Computed values

Compound  Symmetry  System  expt.  Functional  Cell volume per atom [A^3/atom]
AlB2-type VB2  P6/mmm  -  volume = 7.82 Å³/atom (diffraction)  TM  8
PdMoHf₂  Fm3̄m  -  -  DFT-r2SCAN  18
Ni₂CoFe  P4/mmm  -  -  MEAM (force field)  11
InGaAg₂Sr  Imm2  -  -  rev-vdW-DF2  24
SnAgNaMgS₄  I4̄  +2.4% strain applied along the [001] axis  -  PET-OMat-S (machine-learned potential)  26
ordered Zr₀.₅Ti₀.₅Te₂  P2/m  -2% strain applied along the [001] axis  -  optB88-vdW  29
MgCN₂  R3̄m  -  -  WC  11
AlGaPd₂Cd₄  P6̄m2  -  -  DFT-PBEsol  18